DFT results

Calculations on a N-on-O substitution (site 5 of 6) in Sr4Hf3TiO12 (P-1) (substitution level 1/24) with DFT (PBEsol) yield a cell length a of 5.701 Å, a b lattice parameter of 5.696 Å, a lattice parameter c of 8.081 Å, a doped-site bond distance d_avg, averaged over the 2 nearest neighbours of 2.116 Å and a volumetric strain based on volume per atom of 0.487 %.

With DFT (r2SCAN), we obtain for CaLa2Zn (P4mm) a cell length a of 3.704 Å and a lattice parameter c of 9.372 Å.

With DFT (r2SCAN), we obtain for SrLa3Al8 (Cm) a cell length a of 9.987 Å, a b lattice parameter of 5.766 Å and a lattice parameter c of 9.986 Å.

Calculations on MgLa2TiO6 (C2/m) with hybrid DFT (HSE06) yield a cell length a of 9.610 Å, a b lattice parameter of 5.524 Å and a lattice parameter c of 5.576 Å.

With DFT (r2SCAN), we obtain for a Hf-on-Rh substitution in CsCl-type RhIn (Pm-3m) (substitution level 1/16) a cell length a of 3.227 Å, a doped-site bond distance d_avg, averaged over the 8 nearest neighbours of 2.925 Å and a volumetric strain based on volume per atom of 2.149 %.

Experiment gives PtS2 (P-3m1) a = 3.537 Å (CdI2 type). Calculations on 1T-PtS2 (P-3m1) with r²SCAN+rVV10 yield a cell length a of 3.555 Å and a lattice parameter c of 5.121 Å.

Calculations on a Li-on-Ta substitution in TaS2 (R-3m) (substitution level 1/8) with r²SCAN+rVV10 yield a cell length a of 3.413 Å, a lattice parameter c of 35.56 Å, a doped-site bond distance d_avg, averaged over the 6 nearest neighbours of 2.476 Å and a volumetric strain based on volume per atom of 1.042 %.

With DFT (r2SCAN), we obtain for V substituting for Cr in Cr2InS4 (I41/amd) (1 in 8) a cell length a of 7.349 Å, a lattice parameter c of 10.35 Å, a doped-site bond distance d_avg, averaged over the 6 nearest neighbours of 2.491 Å and a volumetric strain based on volume per atom of -0.125 %.

With DFT (r2SCAN), we obtain for FeCoPd6 (P4/mmm) a cell length a of 3.848 Å and a lattice parameter c of 7.763 Å.

With DFT (r2SCAN), we obtain for ordered Sn0.125Ge0.625Si0.25 (P3m1) a cell length a of 4.028 Å and a lattice parameter c of 26.72 Å.

With DFT (r2SCAN), we obtain for a Hf-on-Y substitution in SrY2Sn9 (P4/mmm) (substitution level 1/4) (remark: doubtful: the cells may differ in a second way, such as a distortion that only some of them made, so their differences needn't come from the stated change) a cell length a of 4.756 Å, a lattice parameter c of 14.19 Å, a doped-site bond distance d_avg, averaged over the 12 nearest neighbours of 3.246 Å and a volumetric strain based on volume per atom of 0.335 %.

Calculations on a P-on-N substitution in La2ZnN2 (I4/mmm) (substitution level 1/10) with DFT (r2SCAN) yield a cell length a of 3.826 Å, a lattice parameter c of 12.90 Å, an average distance from the dopant atom to the nearest neighboring atom of 2.184 Å and a volumetric strain based on volume per atom of 4.395 %.

With DFT (r2SCAN), we obtain for Ti2Mo2Rh (I4/mmm) a cell length a of 3.116 Å and a lattice parameter c of 15.73 Å.

Calculations on Sn substituting for Al (site 1 of 2) in MgZr12Al3 (P4/mmm) (1 in 6) with DFT (r2SCAN) yield a cell length a of 4.419 Å, a lattice parameter c of 17.60 Å, a doped-site bond distance d_avg, averaged over the 12 nearest neighbours of 3.138 Å and a volumetric strain based on volume per atom of 0.813 %.

Calculations on Y8PtSe3S4 (R-3m) with DFT (r2SCAN) yield a cell length a of 8.021 Å and a lattice parameter c of 19.61 Å.

With r²SCAN+D3(BJ), we obtain for a Cl-on-Br substitution in NbBr2I2 (Immm) (substitution level 1/12) a cell length a of 7.616 Å, a b lattice parameter of 8.551 Å, a lattice parameter c of 10.04 Å, an average distance from the dopant atom to the nearest neighboring atom of 2.326 Å and a volumetric strain based on volume per atom of -0.503 %.

Calculations on ZrVF6 (I4/mmm) with DFT (r2SCAN) yield a cell length a of 5.759 Å and a lattice parameter c of 8.142 Å.

With DFT (r2SCAN), we obtain for a Na-on-Pb substitution in rock salt PbSe (with 6.25% sodium) a cell length a of 6.147 Å, a doped-site bond distance d_avg, averaged over the 6 nearest neighbours of 3.057 Å and a volumetric strain based on volume per atom of -1.502 %.

With DFT (r2SCAN), we obtain for a Zn-on-Fe substitution (site 4 of 4) in Fe4Co5Ni7 (P2/m) (substitution level 1/8) a cell length a of 5.010 Å, a b lattice parameter of 4.953 Å, a lattice parameter c of 7.047 Å, a doped-site bond distance d_avg, averaged over the 12 nearest neighbours of 2.507 Å and a volumetric strain based on volume per atom of 0.200 %.

In experiments on Cu2CdGeTe4 (I-42m), a = 6.13 Å. Calculations on stannite-type Cu2CdGeTe4 with DFT (r2SCAN) yield a cell length a of 6.182 Å and a lattice parameter c of 11.99 Å.

Calculations on an As-on-P substitution in RbK2P (Fm-3m) (substitution level 1/8) with DFT (r2SCAN) yield a cell length a of 8.006 Å, a doped-site bond distance d_avg, averaged over the 8 nearest neighbours of 3.503 Å and a volumetric strain based on volume per atom of 0.776 %.

With DFT (r2SCAN), we obtain for Co2NiAgAl4 (Cmmm) a cell length a of 6.025 Å, a b lattice parameter of 11.99 Å and a lattice parameter c of 2.785 Å.

Calculations on Al substituting for Co in La5Co2Te (Fmmm) (1 in 8) with DFT (PBEsol) yield a cell length a of 11.13 Å, a b lattice parameter of 11.23 Å, a lattice parameter c of 13.74 Å, a doped-site bond distance d_avg, averaged over the 9 nearest neighbours of 3.128 Å and a volumetric strain based on volume per atom of 2.371 %.

Calculations on Ag2SbAlTe4 (I-4) with DFT (r2SCAN) yield a cell length a of 6.504 Å and a lattice parameter c of 12.87 Å.